Simulation summary

monoclinic Cu2MgSiS3Se (Cm, no. 8), bromine on the sulfur site (BrS) (site 2 of 2), 1 out of 12 by r²SCAN → lattice constant a 7.703 Å, cell parameter along the b axis 7.771 Å, c 6.537 Å, ⟨d⟩ from the doped site to its 4 NNs 2.638 Å, atomic volume change ΔΩ/Ω0 2.527 %
Zr2IrCo3 (R-3m), Cu substituting for Ir, 1 in 4 by r²SCAN → lattice constant a 4.839 Å, c 13.06 Å, atomic volume change ΔΩ/Ω0 3.295 %
triclinic ReTaS4 (P-1, no. 2), chlorine on the sulfur site (ClS) (site 3 of 4), 1 out of 24 by r2SCAN+D3(BJ) → lattice constant a 6.450 Å, cell parameter along the b axis 6.575 Å, c 6.591 Å, ⟨d⟩ from the doped site to its 3 NNs 2.571 Å, atomic volume change ΔΩ/Ω0 0.507 %
TiSnS2Se2 (Imm2) by r²SCAN → lattice constant a 7.155 Å, cell parameter along the b axis 7.534 Å, c 10.56 Å
D019 SnTi3 (P6_3/mmc, no. 194) by r²SCAN → lattice constant a 5.888 Å, c 4.750 Å, mass per unit volume 6.108 g/cm^3, average distance from each atom to its closest neighbor 2.915 Å, shortest interatomic distance d_min 2.909 Å [observed: a = 5.921, c = 4.762 Å (D0_19), density 6 g/cm³]
tetragonal IrHf2Si2 (P4/mbm, no. 127) by r²SCAN → lattice constant a 6.227 Å, c 4.163 Å, mass per unit volume 12.45 g/cm^3, average distance from each atom to its closest neighbor 2.518 Å, shortest interatomic distance d_min 2.378 Å
eta-trimanganese dinitride, platinum on the manganese site (PtMn) (5-fold site), 1 out of 24 by r²SCAN → lattice constant a 2.978 Å, c 12.08 Å, ⟨d⟩ from the doped site to its 5 NNs 2.448 Å, atomic volume change ΔΩ/Ω0 1.658 %
hexagonal Zn2Sc (P6_3/mmc, no. 194) by r²SCAN → lattice constant a 5.218 Å, c 8.409 Å, mass per unit volume 5.887 g/cm^3, average distance from each atom to its closest neighbor 2.708 Å, shortest interatomic distance d_min 2.544 Å [observed: a = 5.251, c = 8.477 Å (single crystal, single-crystal diffraction)]
trigonal Al4Ga4Te3Se5 (P3m1, no. 156), arsenic on the tellurium site (AsTe) (site 1 of 3), 1 out of 9 by r2SCAN+D3(BJ) → lattice constant a 3.860 Å, c 32.85 Å, ⟨d⟩ from the doped site to its 3 NNs 2.417 Å, atomic volume change ΔΩ/Ω0 -1.609 %
monoclinic Sn2Pb3S5 (C2/m, no. 12), phosphorus on the sulfur site (PS) (next to 6 Pb), 1 out of 15 by r²SCAN → lattice constant a 7.233 Å, cell parameter along the b axis 20.91 Å, c 4.157 Å, ⟨d⟩ from the doped site to its 6 NNs 2.878 Å, atomic volume change ΔΩ/Ω0 -0.891 %
orthorhombic Sn5Ge3O8 (Pmm2, no. 25) by r2SCAN+rVV10 → lattice constant a 5.234 Å, cell parameter along the b axis 5.241 Å, c 9.261 Å, mass per unit volume 6.140 g/cm^3, average distance from each atom to its closest neighbor 2.110 Å, average interlayer spacing 9.261 Å
cubic Pd3U3Sb4 (I-43d, no. 220), silicon on the antimony site (SiSb), doped with 6.25% silicon by GGA-PBEsol → lattice constant a 9.554 Å, ⟨d⟩ from the doped site to its 3 NNs 2.529 Å, atomic volume change ΔΩ/Ω0 -1.028 %
tetragonal Al2Ni4TiSc (P4/mmm, no. 123) by r²SCAN → lattice constant a 4.184 Å, c 5.954 Å
vacancy-ordered double perovskite rubidium hexaiodotellurate(IV) (P4/mnc, no. 128) by r²SCAN → lattice constant a 8.100 Å, c 12.32 Å [observed: a = 8.136, c = 11.81 Å]
monoclinic ZrO2 (P21/c), Ru substituting for Zr, 12.5% Ru by HSE → lattice constant a 5.131 Å, cell parameter along the b axis 5.140 Å, c 5.337 Å, ⟨d⟩ from the doped site to its 7 NNs 2.142 Å, atomic volume change ΔΩ/Ω0 -0.945 %
cubic AlW3 (Pm-3n, no. 223) by r²SCAN → lattice constant a 4.977 Å
Ba2CuGa7 (C222) by r²SCAN → lattice constant a 6.349 Å, cell parameter along the b axis 6.362 Å, c 10.78 Å
1T-hafnium(IV) telluride, tin on the hafnium site (SnHf), 1 out of 9 by r2SCAN+D3(BJ) → lattice constant a 4.001 Å, c 6.755 Å, ⟨d⟩ from the doped site to its 6 NNs 2.959 Å, atomic volume change ΔΩ/Ω0 1.263 %
monoclinic SnGeTe2 (C2, no. 5) by r²SCAN → lattice constant a 7.542 Å, cell parameter along the b axis 13.85 Å, c 7.583 Å
orthorhombic AgV2S4 (Imm2, no. 44) by r²SCAN → lattice constant a 3.200 Å, cell parameter along the b axis 15.21 Å, c 5.546 Å, mass per unit volume 4.158 g/cm^3, average distance from each atom to its closest neighbor 2.346 Å, average distance from Ag to its 2 nearest neighbors 2.362 Å
tetragonal CrBO4 (I-4, no. 82) by HSE → lattice constant a 4.565 Å, c 7.260 Å, mass per unit volume 2.783 g/cm^3, average distance from each atom to its closest neighbor 1.501 Å, shortest interatomic distance d_min 1.464 Å
monoclinic InMg6Ba2 (C2/m, no. 12), strontium on the barium site (SrBa), 1 out of 8 by r²SCAN → lattice constant a 10.76 Å, cell parameter along the b axis 6.914 Å, c 7.349 Å, ⟨d⟩ from the doped site to its 17 NNs 3.864 Å, atomic volume change ΔΩ/Ω0 -0.766 %
trigonal FeNaCs2H6 (P-3m1, no. 164) by GGA-PBEsol → lattice constant a 6.161 Å, c 5.516 Å, mass per unit volume 3.211 g/cm^3, average distance from each atom to its closest neighbor 1.950 Å, shortest interatomic distance d_min 1.607 Å
tetragonal In4PtPdZr2 (P4/mmm, no. 123) by r²SCAN → lattice constant a 3.249 Å, c 7.477 Å, mass per unit volume 9.921 g/cm^3, average distance from each atom to its closest neighbor 2.896 Å, average distance from Pd to its 8 nearest neighbors 2.825 Å, average distance from Pt to its 8 nearest neighbors 2.825 Å
orthorhombic NiSrGe2 (Cmcm, no. 63) by r²SCAN → lattice constant a 4.404 Å, cell parameter along the b axis 17.16 Å, c 4.177 Å, mass per unit volume 6.133 g/cm^3, average distance from each atom to its closest neighbor 2.592 Å, shortest interatomic distance d_min 2.379 Å [observed: a = 4.429, b = 17.42, c = 4.2 Å (single crystal, single-crystal X-ray diffraction, on the paper's own axes)]
1T-silicon ditelluride, selenium on the silicon site (SeSi), doped with 11.1% selenium by r2SCAN+D3(BJ) → lattice constant a 3.807 Å, c 6.710 Å, ⟨d⟩ from the doped site to its 6 NNs 2.846 Å, atomic volume change ΔΩ/Ω0 1.056 %
tetragonal Ni3RhSr2Sb4 (P-4m2, no. 115) by r²SCAN → lattice constant a 4.531 Å, c 10.24 Å
tetragonal IrV2Ti2 (I4/mmm, no. 139) by r²SCAN → lattice constant a 3.062 Å, c 15.47 Å, mass per unit volume 8.920 g/cm^3, average distance from each atom to its closest neighbor 2.628 Å, shortest interatomic distance d_min 2.539 Å
cubic TlLu3C (Pm-3m, no. 221) by r²SCAN → lattice constant a 4.750 Å
MoW4S6Te4, bromine on the sulfur site (BrS) (site 2 of 6) in a sheet, 1 out of 18 by r²SCAN → lattice constant a 3.334 Å, cell parameter along the b axis 28.81 Å, thickness t measured between outermost atomic centres 4.029 Å, ⟨d⟩ from the doped site to its 3 NNs 2.650 Å, per-atom area change ΔA/A0 0.921 %
tetragonal Cu4FeS4 (I-42m, no. 121), tin on the iron site (SnFe), 1 out of 4 by r²SCAN → lattice constant a 5.365 Å, c 10.71 Å, ⟨d⟩ from the doped site to its 4 NNs 2.449 Å, atomic volume change ΔΩ/Ω0 2.893 %
tetragonal In2Ca4O (I4_1/amd, no. 141), lead on the calcium site (PbCa) (13-fold site), 1 out of 16 by r²SCAN → lattice constant a 4.888 Å, c 28.27 Å, mean dopant–nearest-neighbour distance 3.060 Å, atomic volume change ΔΩ/Ω0 1.068 %